First-principles data

At the GGA-PBEsol level, tetragonal HfTi3O8 (space group P-4m2, #115) shows an energy of formation of -3.15 eV/atom.
At the GGA-PBE level, orthorhombic Ge3Si3N8 (space group Imm2, #44) (under biaxial strain of -1% in the (001) plane) shows a volume of 9.2 Å³/atom.
At the PET-MAD-S 1.6 (machine-learned potential) level, rhombohedral Pb2SnCd2Se5 (space group R3m, #160) shows a volume of 26.3 Å³/atom.
At the LAK level, Bh-ordered CoPt (pressure: 8 GPa) shows a net moment of 1.19 μB/atom. As measured, CoPt (P4/mmm) at ambient pressure has a saturation moment per atom of 1.2 μB (magnetization).